DFT results

lead selenide (PbSe) (Cmcm) | LDA (remark: doubtful: it includes the strain energy of another functional's geometry) | energy difference ΔE vs. the rock salt (B1) structure: 44.16 meV per atom
ZrPb₂GeO₆ (Amm2), ε_biax = -3.6% in the (100) plane | PET-MAD-S 1.6 (machine-learned potential) | mean atomic volume: 13 A^3/atom
Ge3Si (P-6m2) | PBEsol | lattice parameter a: 3.966 Å | unit-cell edge length c: 13.01 Å | density ρ: 4.608 g/cm³ | mean nearest-neighbour distance: 2.418 Å | shortest Si–neighbor distance in the first coordination shell: 2.372 Å | longest Si–neighbour distance in the first coordination sphere: 2.422 Å
rock-salt titanium nitride (Fm3̄m) | PBEsol (remark: without LO-TO splitting) | ω_max(Γ): 541 cm-1
HfZr2N3 (Cm), +2.4% uniaxial strain along [001] | optB86b-vdW | mean density of states in a window of roughly ±0.4 eV centred on EF: 0.268 states/eV per atom
ordered Sn₀.₅Ge₀.₅S (P4/mmm) | MACE-MPA-0 (machine-learned potential) | mean atomic volume: 23 A^3/atom
ordered Mo₀.₇₅W₀.₂₅S₂ (Imm2), (010) in-plane biaxial strain of +1.5%, no out-of-plane cell relaxation | GFN1-xTB (tight binding) (remark: doubtful: it relaxed to a cell whose proportions differ from the given one's by over 8%) | direction-averaged hole mass mh (harmonic mean): 0.910 m_0 | E_strained − E_unstrained: 4.914 meV per atom | avg. in-plane stress (+ = tension): 2.908 GPa
Al₂Ga₄P₃Sb₃ (Pmm2) | LDA | mean atomic volume: 24 A^3/atom
GeSiC2 (P3m1), +2.4% biaxial strain in the (11-20) plane | HSE06 | calculated minimum direct band gap: 4.490 eV
Rb₃As₅O₉ (P31m) | BLYP | calculated energy band gap: 3.1 eV
SnSi₅ (P3m1), ε_biax = +1.2% in the (0001) plane | PBEsol | E_strained − E_unstrained: 3.528 meV per atom | avg. in-plane stress (+ = tension): 2.097 GPa
MnP₂FeO₆ (R3), ε_biax = -1.5% in the (0001) plane | MACE-MPA-0 (machine-learned potential) (remark: doubtful: it relaxed to a cell whose proportions differ from the given one's by over 8%) | mean atomic volume: 19 A^3/atom
ZrSi₃C₄ (P3m1) | PBEsol | average electron effective mass: 0.23 m_0
AlB₃N₃P (Imm2), at 1.5 GPa | rev-vdW-DF2 | longest N–neighbour distance in the first coordination sphere: 1.451 Å | (V − V0)/V0: -3.319 %
Co₃ZrB₂ (P6/mmm) | PBE | mean atomic volume: 10 A^3/atom; vs measured: volume 10.39 Å³/atom (diffraction)
ordered CdSe₀.₅S₀.₂₅Te₀.₂₅ (Pmm2), -1.5% uniaxial strain parallel to [100] | PBE (remark: doubtful: the gap is so narrow that the bands may be inverted) | average electron effective mass: 0.05 m_0
rhombohedral KNbO3 (R3m), +1.6% biaxial strain in the (0001) plane | PBE | mean atomic volume: 14 A^3/atom; vs measured: unstrained KNbO3 (P4mm): volume 12.98 Å³/atom (diffraction)
Cs2VPbCl6 (Fm-3m) | PET-OMat-S (machine-learned potential) (remark: without LO-TO splitting) | ω_max(Γ): 257 cm-1
Ga₁₂Zr (Fm3̄m) | PBEsol | heat of formation: 0.3 eV atom⁻¹
ordered Cd₀.₅Zn₀.₅Te (R3m) | PET-OMat-S (machine-learned potential) | mean atomic volume: 33 A^3/atom
tungsten trioxide (WO₃) (P1), ε_biax = -1.5% in the (001) plane | BLYP | direction-averaged hole mass mh (harmonic mean): 2.606 m_0
AlIn₂As₂Sb (Imm2), ε_biax = +1.2% in the (010) plane | HSE06 | calculated energy band gap: 0.8 eV
ordered CdSe₀.₅S₀.₅ (P4̄m2), +1% uniaxial strain parallel to [100] | Stillinger-Weber (force field) (remark: without LO-TO splitting) | ω_max(Γ): 367 cm-1
mercury sulfide (HgS) (P6₃mc), P63mc starting geometry (form 2) | r²SCAN | mean atomic volume: 26 A^3/atom; vs measured: HgS (F-43m): volume 25.05 Å³/atom (diffraction)
CdMgHF₃ (Cmcm), at 3 GPa | PBEsol | longest H–neighbour distance in the first coordination sphere: 1.760 Å | (V − V0)/V0: -3.769 %
NbHfGe₂O₈ (I4̄) | MACE-MPA-0 (machine-learned potential) (remark: without LO-TO splitting) | ω_max(Γ): 680 cm-1
ordered Sc₀.₈Ga₀.₂N (C2/m) | PBE | average electron effective mass: 0.31 m_0
Ge₂ZrSnO₆ (R3m), ε_biax = +2% in the (101̄0) plane | LAK | mean atomic volume: 15 A^3/atom
bromine trifluoride (BrF₃) (Cmc2₁), +3% [001] uniaxial strain, lateral dimensions fixed | PET-OMat-S+D3(BJ) (machine-learned potential) (remark: doubtful: it relaxed to a cell whose proportions differ from the given one's by over 8%) | E_strained − E_unstrained: 1.408 meV per atom | longitudinal stress in uniaxial tension (+) or compression (−): 0.905 GPa
Pb8Cd2S5Te5 (Cm), -1% uniaxial strain along [100] | PBE | average electron effective mass: 0.26 m_0
CTi₃O₈ (R3m) | PBEsol | mean atomic volume: 20 A^3/atom
GaAl₂P₂As (P3m1) | GW (G₀W₀@PBE) | calculated energy band gap: 1.7 eV